formula; symmetry; expt.; method; stiffness matrix element C44 [GPa]; Hill-averaged Poisson ratio; polycrystalline longitudinal elastic wave velocity vl [km s⁻¹]; polycrystalline transverse sound velocity [km s⁻¹]; Debye temperature ΘD from the average sound velocity [K]
RuRh4; No. 12; Rh0.8Ru0.2 (alloy, Fm-3m): Debye temperature 454.7 K (calorimetric, adiabatic calorimetry at 1.4-4.2 K); SevenNet-0 (machine-learned potential); 48.01; 0.395; 5.163; 2.153; 299.1
BaPdZnAl; No. 160; -; PET-OMAD-S (machine-learned potential); 13.10; 0.319; 3.773; 1.947; 224.9
La2SnGe2; No. 127; -; PET-MAD-S 1.6 (machine-learned potential); 36.59; 0.277; 3.712; 2.063; 229.9
Co3PtNi3; No. 176; -; EAM (force field); 61.22; 0.344; 4.950; 2.414; 359.8
Hf4GePN2; No. 187; -; PET-MAD-S 1.6 (machine-learned potential); 166.6; 0.227; 5.435; 3.232; 432.5
MnCo2Ge; I4/mmm; -; SevenNet-0 (machine-learned potential); 40.23; 0.455; 4.779; 1.374; 204.9
FeCo3Ni4; No. 160; -; PET-OMat-S (machine-learned potential); 63.47; 0.303; 5.680; 3.020; 453.1
Ta2NbWC2; P3m1; -; PET-OMat-S (machine-learned potential); 94.18; 0.295; 5.444; 2.935; 407.8
Fe2MnGeN; I4/mcm; -; SevenNet-0 (machine-learned potential); 26.35; 0.368; 4.873; 2.230; 336.9
W2PtAl3; No. 166; -; MACE-MPA-0 (machine-learned potential); 77.98; 0.394; 5.377; 2.247; 311.3
FeCo3Ni3; No. 176; -; EAM (force field); 53.72; 0.330; 5.357; 2.701; 404.3
LaRu; No. 194; -; PET-MAD-S 1.6 (machine-learned potential); 3.76; 0.417; 3.503; 1.322; 152.2
Tl2MnSnBr6; No. 148; -; PET-OMat-S (machine-learned potential); 6.96; 0.362; 2.388; 1.109; 114.5
Ti5V7; P-3m1; -; MEAM (force field); 57.09; 0.321; 6.508; 3.342; 447.3
HfZr2Ga2; P4/mbm; -; hybrid DFT (HSE06); 106.1; 0.238; 5.156; 3.023; 369.3
SiSe2; No. 122; -; MACE-MPA-0 (machine-learned potential); 21.43; 0.240; 3.359; 1.966; 214.9